Computed values

Crystal  Space group  Case  Method  Remark  Result  measured
WS₂  -  two-dimensional structure, isotropic in-plane strain of +1%  GGA-PBE  -  energy relative to the unstrained cell 2.775 meV/atom; mean in-plane stress, positive in tension 1.527 N/m  -
FeSO₃F  P2₁/c  -  PBE+U  -  volume 12.9 Å³ per atom  -
L12 LaTl₃  -  -  PBE+D3  doubtful  density of states within about 0.2 eV of the Fermi level 0.496 states/eV per atom; mean Fermi velocity 5.982 10⁵ m/s  -
CaIn₂Si₂  P4mm  -  PBE+D4  -  volume 27.2 Å³ per atom  -
MoAsI  R3m  +2% uniaxial strain parallel to [11̄00]  DFT-LDA  -  density of states within about 0.2 eV of the Fermi level 0.250 states/eV per atom; mean Fermi velocity 3.475 10⁵ m/s; energy relative to the unstrained cell 3.749 meV/atom; uniaxial stress, positive in tension 2.623 GPa  -
trigonal Te  P3₂21  -  PBE+D3(BJ)  -  shear modulus (Hill average) 25.84 GPa; Young's modulus (Hill average) 63.44 GPa; elastic constant C11 59.62 GPa; elastic constant C12 12.67 GPa; elastic constant C13 34.88 GPa; elastic constant C33 89.61 GPa  shear modulus = 16 GPa (trigonal), Young's modulus = 41.3 GPa (298 K, crystallographic direction not reported), C11 = 32.57 GPa (single crystal), C12 = 8.6 GPa (trigonal, single crystal, constant electric field), C13 = 24.5 GPa (single crystal), C33 = 70 GPa (trigonal, single crystal)
ordered AlP₀.₅As₀.₅  P3m1  [11̄00]–[0001] shear strain: +1.2%  GGA-PBE  -  computed smallest direct gap 1.929 eV  -
AlNbO₄  P4̄m2  using the ScNbO₄ cell parameters  GW (G₀W₀@PBE)  -  computed band gap 3.08 eV  -